First-principles data

| compound | space group | case | theory | volume per atom [Å³/atom] | experiment |
|---|---|---|---|---|---|
| Pt3RhCu2Al6 | I4mm | +1% biaxial strain in the (001) plane | HSE06 | 14 | - |
| monoclinic magnesium antimonate (MgSb2O6) | C2/m | - | optB88-vdW | 13 | MgSb2O6 (P42/mnm): volume = 10.97 Å³/atom (diffraction) |
| trigonal In7Sn2 | P-31m | (11-20) biaxial strain, ε = +1.6% | HSE12s | 27 | - |
| monoclinic ordered SnCdSe0.5Te1.5 | Pm | - | MS0 | 33 | - |
| rhombohedral indium gallium zinc oxide (InGaZnO4) | R3m | (0001) biaxial strain, ε = -2% | vdW-DF3-opt2 | 12 | - |
| tetragonal HfRu2P2 | I4/mmm | - | TM | 14 | - |
| ZrTiV10 | C2/m | - | r²SCAN | 14 | - |
| Mg2Cd2SSe3 | P3m1 | +2% biaxial strain in the (11-20) plane | PBEsol | 27 | - |
| tetragonal BaAg2Sn2 | I4/mmm | - | r2SCAN-L | 27 | volume = 26.26 Å³/atom (diffraction) |
| tetragonal Zr2N | I41/amd | (001) biaxial strain, ε = +3% | HSEsol | 17 | - |
| trigonal WTaC2 | P-3m1 | - | LDA | 10 | - |
| cubic VCu | Pm-3m | - | OFR2 | 12 | - |
| monoclinic Mg2ZnO3 | Cc | - | r²SCAN | 12 | - |
| Sc2HfS4 | Cmmm | - | vdW-DF2 | 21 | - |
| MgLa2Zn | Fm-3m | - | PBEsol | 27 | - |
| monoclinic ordered Sc0.5Al0.25Ga0.25N | C2/m | (001) biaxial strain, ε = -1.2% | PBEsol | 10 | - |